Simulation summary

MACE-MPA-0 (machine-learned potential) gives orthorhombic AlBiPAs (Pmm2) a volume of 27.4 A^3/atom.
r²SCAN gives tetragonal Cu4Ag3 (I4/mmm) a volume of 14.0 A^3/atom.
MACE-MPA-0 (machine-learned potential) gives orthorhombic ZrHfO2Se2 (Pmm2) a volume of 20.4 A^3/atom.
rev-vdW-DF2 predicts that tetragonal ordered Sn0.625Ge0.375O (P4mm) (-0.75% biaxial strain in the (001) plane) has a volume of 16.4 A^3/atom.
PBEsol gives CdH2 (P42/mnm) a volume of 11.4 A^3/atom.
In the lab, TiS2 (C2/m) shows a volume of 39.12 Å³/atom (diffraction). LDA predicts that cubic TiS2 (titanium disulfide) (Pa-3) has a volume of 17.0 A^3/atom.
PBEsol gives monoclinic Ni8RhTi2 (C2/m) a volume of 11.4 A^3/atom.
HSE06 predicts that tetragonal ordered Si0.3Ge0.7 (I-4m2) (+1.6% uniaxial strain along [100]) has a volume of 22.1 A^3/atom.
r²SCAN+D3(BJ) gives triclinic C10H2F4O2Se (P-1) a volume of 11.8 A^3/atom.
PBEsol gives tetragonal In3Sc4N7 (I4/mmm) (at 3 GPa) a volume of 11.6 A^3/atom.
PET-MAD-S 1.6 (machine-learned potential) gives MgPd3 (Pmmn) a volume of 15.3 A^3/atom.
PBEsol predicts that tetragonal Cd4SSe2Te (P4/mmm) has a volume of 23.0 A^3/atom.